Computed values

| crystal | space group | case | functional | cell volume per atom [Å³/atom] | measured |
|---|---|---|---|---|---|
| ZrTe5 | Cmcm | - | rev-vdW-DF2 | 33.5 | - |
| In<sub>3</sub>Ga<sub>2</sub>Sb<sub>4</sub>As | I-4m2, tetragonal | - | r2SCAN meta-GGA | 31.3 | - |
| Hf-Cr-Pd compound HfCrPd<sub>6</sub> | P4/mmm, tetragonal | - | GGA-PBEsol | 14.8 | - |
| C9H6CrO3 | P21/m | at 3 GPa | DFT-LDA | 8.8 | C9H6CrO3 (P21/m) at ambient pressure: volume 11.10 Å³/atom (100 K, diffraction) |
| gold silver germanide (Au<sub>4</sub>Ag<sub>4</sub>Ge) | I4/mmm, tetragonal | - | r2SCAN meta-GGA | 17.4 | - |
| V-Pd-Pt compound V<sub>3</sub>Pd<sub>2</sub>Pt | P4/mmm, tetragonal | uniaxial [110] strain of +0.8% | r2SCAN meta-GGA | 13.9 | - |
| strontium ruthenium selenide (Sr<sub>3</sub>Ru<sub>2</sub>Se<sub>7</sub>) | I4/mmm, tetragonal | - | r2SCAN meta-GGA | 24.7 | - |
| IrCo4Ag3 | P3m1 | - | PET-OMat-S (machine-learned potential) | 14.0 | - |
| nickel silver bromide (NiAgBr<sub>6</sub>) | C2/m, monoclinic | - | optB88-vdW | 26.2 | - |
| Ti-Ir-Ru compound Ti<sub>2</sub>Ir<sub>3</sub>Ru<sub>3</sub> | P-3m1, trigonal | - | GGA-PBEsol | 14.0 | - |
| Sn<sub>4</sub>SiCGe<sub>4</sub> | P1, triclinic | ε<sub>biax</sub> = -0.5% in the (001) plane | PET-OMAD-S (machine-learned potential) | 23.6 | - |
| CrGeAl<sub>2</sub> | I4/mmm, tetragonal | at 15 GPa | r2SCAN meta-GGA | 13.2 | - |